Pd3IrGeSi3 in R3, no. 146 by DFT-PBEsol (remark: without LO-TO splitting) → top zone-centre optical mode 285 cm⁻¹
ordered Cd0.125Zn0.875Se0.25Te0.75 in Pmm2, no. 25, +0.8% biaxial strain in the (010) plane by DFT-PBEsol (remark: without LO-TO splitting) → top zone-centre optical mode 203 cm⁻¹
Ca2Bi2O7 in C2/m, no. 12 by r2SCAN+D3(BJ) → lowest zone-center optical phonon frequency (negative if imaginary) -57.66 cm⁻¹, average ε_∞ 4.051, n_∞ (orientational average) 2.013
fcc calcium in Fm-3m, no. 225 by PET-OMAD-S (machine-learned potential) → bulk modulus B_0 18 GPa; vs observed: bulk modulus 17.2 GPa (fcc, 298 K, annealed)
Al4NAs3 in Amm2, no. 38 by r2SCAN-L → volume 19.1 Å3/atom
ordered Sn0.875Si0.125 in R3m, no. 160 by PET-OMat-S (machine-learned potential) (remark: without LO-TO splitting) → top zone-centre optical mode 301 cm⁻¹
CrIr3 in Pm-3m, no. 221, +1.5% biaxial strain in the (110) plane by DFT-PBEsol → volume 13.8 Å3/atom
La2NiZn in Amm2, no. 38, at 4.5 GPa by DFT-HSE06 (remark: without LO-TO splitting) → top zone-centre optical mode 195 cm⁻¹
ScHfO2 in P6_3/mmc, no. 194 by DFT-PBEsol → bulk resistivity at room temperature 32.3 μΩ-cm
η-AuSn4 in Ccce, no. 68, +1.6% biaxial strain in the (001) plane by DFT-r2SCAN → volume 25.9 Å3/atom; vs observed: unstrained AuSn4 (Aea2): volume 24.84 Å³/atom (diffraction)
LaCu4In2 in I4/mmm by DFT-r2SCAN → formation enthalpy -0.21 eV per atom
Pd in Fm-3m, +3.6% uniaxial strain along [110], other dimensions held by vdW-DF3-opt1 → electronic DOS in a window of about ±0.2 eV centered on the Fermi energy 2.298 states/eV per atom, Fermi velocity averaged over the Fermi surface 2.810 10⁵ m/s
Hf2Mo3Pt in R-3m, no. 166 by PET-OMAD-S (machine-learned potential) → lowest zone-center optical phonon frequency (negative if imaginary) 89.58 cm⁻¹
ScNiAs in F-43m, no. 216 by DFT (LDA) → direction-averaged hole mass m_h (harmonic mean) 0.322 m_e, G_VRH 80.54 GPa, E_Hill 202.9 GPa, C11 241.6 GPa, C12 89.98 GPa
Si3C in Pmn2_1, no. 31, -1% biaxial strain in the (100) plane by DFT-PBEsol → electronic DOS in a window of about ±0.2 eV centered on the Fermi energy 0.101 states/eV per atom, ΔE vs. the undeformed cell 2.405 meV atom⁻¹, average in-plane normal stress (+ tensile, − compressive) -2.977 GPa
pyrite-type SiN2, +1.5% uniaxial strain along [110], other dimensions held by DD-RSH-CAM → theoretical minimum vertical band gap 8.026 eV
FrCsTiCl6 in F-43m, no. 216 by DFT-PBEsol → ε(0) 6.8
ordered SrMgSi0.5Ge0.5 in Pmc2_1, no. 26 by DFT-PBEsol → polycrystalline shear wave velocity 3.097 km s⁻¹, Θ_D (elastic) 348.5 K
Nb4ZnGaC2 in P-6m2 by DFT-r2SCAN → volume 14.5 Å3/atom
ordered Na0.5Li0.5BeAs in P-3m1, no. 164 by DFT-r2SCAN → CBM effective mass 0.41 m_e
CdB2PbO6 in R-3, +2.4% biaxial strain in the (10-10) plane, other dimensions held by DFT-HSE06 → theoretical VBM–CBM gap 2.46 eV
Pt3Ni2Au in P4/mmm, no. 123, at 5 GPa by SevenNet-0 (machine-learned potential) → lowest zone-center optical phonon frequency (negative if imaginary) 39.30 cm⁻¹
anhydrite (CaSO4) in Cmcm, +1.6% uniaxial strain along [100] by DFT-r2SCAN → volume 12.8 Å3/atom; vs observed: unstrained CaSO4 (Cmcm): volume 12.63 Å³/atom (diffraction)
CdTe in P42/mnm by DFT-PBEsol → average lattice thermal conductivity at 300 K 1.848 W/m-K, lattice thermal conductivity perpendicular to the c axis at 300 K 1.655 W/m-K, lattice contribution to the c-axis thermal conductivity at 300 K 2.235 W/m-K, isotopically pure lattice thermal conductivity κ_pure at 300 K, averaged over x, y and z 1.861 W/m-K; vs observed: CdTe (F-43m): thermal conductivity 7.5 W/(m K) (300 K), thermal conductivity 0.06 W/(cm K) (300 K), thermal conductivity 6.2 W/(m K)